Volume: theory against experiment

### C12H26Br2N2O2 (P-1)
| source | value | notes |
|---|---|---|
| r2SCAN+rVV10 | 8.62 Å³/atom | calculated |
| experiment | 9.04 Å³/atom | 173 K, diffraction |

### C12H16FeN6O2S2 (P-1)
| source | value | notes |
|---|---|---|
| r2SCAN+rVV10 | 9.9 Å³/atom | calculated |
| experiment | 11.20 Å³/atom | 293 K, diffraction |

### L12 Zr3Al
| source | value | notes |
|---|---|---|
| PBE0 | 20.81 Å³/atom | calculated |
| HSE | 20.85 Å³/atom | calculated |
| DFT-LDA | 19.72 Å³/atom | calculated |
| experiment | 21.18 Å³/atom | diffraction |

### Cs2TlBiF6 (Fm-3m)
| source | value | notes |
|---|---|---|
| HSE | 24.25 Å³/atom | calculated |
| DFT-LDA | 21.58 Å³/atom | calculated |
| GGA-PBE | 24.64 Å³/atom | calculated |
| experiment | 23.01 Å³/atom | diffraction |

### cementite-type Pd3P
| source | value | notes |
|---|---|---|
| GGA-PBE | 14.95 Å³/atom | calculated |
| MACE-MPA-0 (machine-learned potential) | 14.98 Å³/atom | calculated |
| GGA-PBEsol | 14.27 Å³/atom | calculated |
| experiment | 14.35 Å³/atom | diffraction |

### rock-salt SrO
| source | value | notes |
|---|---|---|
| r²SCAN | 17.17 Å³/atom | calculated |
| GGA-PBEsol | 16.9 Å³/atom | calculated |
| GGA-PBE | 17.54 Å³/atom | calculated |
| experiment | 17.19 Å³/atom | 298 K, diffraction |
| experiment | 17.18 Å³/atom | diffraction |
| experiment | 17.01 Å³/atom | diffraction |

### Ca2(CO3)F2 (Pbcn)
| source | value | notes |
|---|---|---|
| r²SCAN | 11.65 Å³/atom | calculated |
| r2SCAN+rVV10 | 11.46 Å³/atom | calculated |
| experiment | 11.82 Å³/atom | diffraction |

### C4H10ClNO3 (P21)
| source | value | notes |
|---|---|---|
| r2SCAN+rVV10 | 9.85 Å³/atom | calculated |
| experiment | 10.24 Å³/atom | 150 K, diffraction |